Calculated properties

When AuSb4 in Ccce, no. 68 is calculated with revPBE+D3(BJ), the volume is 25.8 Å³ per atom.
When Na3N in P63/mmc is calculated with LDA (remark: doubtful: the cell is unstable against strain in DFT), the elastic constant C44 is 14.83 GPa and the Poisson's ratio (Hill average) is 0.391.
When MgCdCu2O4 in P4mm is calculated with r²SCAN+rVV10, the density is 5.370 g/cm³, the mean distance to the nearest neighbour is 1.987 Å, the lattice constant a is 3.893 Å, the lattice constant c is 6.688 Å and the mean distance from the Cu site to its 4 nearest neighbours is 1.960 Å.
We ran HSE06 on a 2D sheet of SnScSbTe4 (remark: doubtful: the step to a band edge, which was taken from another method's bands, may not hold here) and found that its calculated smallest direct gap is 0.652 eV.
We ran PBEsol on NbAg in P4/mmm, no. 123 (-1.5% biaxial strain in the (001) plane) and found that its lattice constant a is 2.701 Å, its lattice constant c is 4.543 Å, its density is 10.06 g/cm³, its mean distance to the nearest neighbour is 2.701 Å, its shortest distance from Ag to its first shell of neighbours is 2.701 Å and its longest distance from Ag to its first shell of neighbours is 2.968 Å.
We ran PBEsol on CdZnSSe in P3m1, no. 156 and found that its elastic Debye temperature is 237.0 K.
We ran PBEsol on TaW in P3m1, no. 156 and found that its density of states within about 0.2 eV of the Fermi level is 0.848 states/eV per atom.
Experiment gives HfN (Fm-3m) a volume of 11.53 Å³/atom (diffraction). We ran r²SCAN+rVV10 on rock-salt HfN in Fm-3m, no. 225 and found that its volume is 11.4 Å³ per atom.